Computed values

[SevenNet-l3i5 (machine-learned potential)] vanadium tungsten nitride VWN2 [Pmm2], biaxially strained by +1.6% in the (001) plane: elastic strain energy = 9.085 meV atom⁻¹, mean in-plane stress (negative in compression) = 9.165 GPa
[DFT-LDA] ordered CdS0.875Se0.125 [P3m1]: computed bandgap = 0.58 eV
[r²SCAN] TeSnO4 [Cmmm] (remark: doubtful: it includes the strain energy of another functional's geometry): formation energy per atom = -1.34 eV atom⁻¹
[GW (G0W0@PBE)] MoSeTe [R3m], biaxially strained by +2% in the (0001) plane: computed direct gap E_g,dir = 1.540 eV
[GGA-PBEsol] Ba2ZrSnO6 [P4/mmm], +1.2% biaxial strain in the (001) plane: unit-cell edge length a = 4.216 angstrom, lattice parameter c = 8.208 angstrom, density = 6.610 g/cc, nearest-neighbor distance averaged over all atoms = 2.245 angstrom, shortest Sn–neighbor distance in the first coordination shell = 2.033 angstrom, largest Sn–ligand distance in the first coordination shell = 2.108 angstrom
[PBE+D3] RbNaHI [P4mm], -1% uniaxial strain along [001]: atomic volume = 33.6 Å³/atom
[GGA-PBEsol] Ge2SSe [P21/m], -0.8% uniaxial strain along [100]: harmonic mean of the directional hole effective masses = 0.436 m₀
[LAK] scandium indium aluminum nitride Sc2InAl2N5 [R-3m]: atomic volume = 10.6 Å³/atom
[GGA-PBEsol] hafnium molybdenum carbide Hf3MoC4 [R-3m]: unit-cell edge length a = 3.204 angstrom, lattice parameter c = 31.36 angstrom, density = 12.14 g/cc, nearest-neighbor distance averaged over all atoms = 2.255 angstrom, shortest Hf–neighbor distance in the first coordination shell = 2.283 angstrom, largest Hf–ligand distance in the first coordination shell = 2.287 angstrom
[revTPSS] α-MoB: density of states within about 0.2 eV of the Fermi energy = 0.329 states/eV per atom
[HSE] GeSe, ultrathin sheet: computed bandgap = 1.26 eV
[GGA-PBE] manganese germanide Mn3Ge [P63/mmc], biaxially strained by +2.4% in the (10-10) plane: density of states within about 0.2 eV of the Fermi energy = 0.803 states/eV per atom, DOS spin polarization near E_F = 6.63 %, highest spin magnetic moment among all atomic sites = 1.792 μB, elastic strain energy = 8.750 meV atom⁻¹, mean in-plane stress (negative in compression) = 5.090 GPa; vs measured: Mn3Ge (P63/mmc): ordered moment = 2.5 μB (for Mn, roughly, at 100 K, by neutron diffraction, on a powder)
[DFT-LDA] WMoP2I2 [Pmc21], +1% axial strain in the [001] direction: density of states within about 0.4 eV of the Fermi energy = 0.594 states/eV per atom
[MACE-MPA-0 (machine-learned potential)] Be3MgO4 [I-42m], -0.5% biaxial strain in the (100) plane: elastic strain energy = 0.316 meV atom⁻¹, mean in-plane stress (negative in compression) = -1.251 GPa
[GGA-PBE] CrTi6C4Al [P-6m2]: net magnetic moment μ = 0.18 μB per atom
[GGA-PBE] willemite-II Si3N4, +1.6% axial strain in the [001] direction (remark: doubtful: the k-points may have missed a band edge, or a crossing of bands): CBM effective mass = 0.72 m₀; vs measured: Si3N4 (amorphous): electron mass = 0.5 m_e (film, approximate value)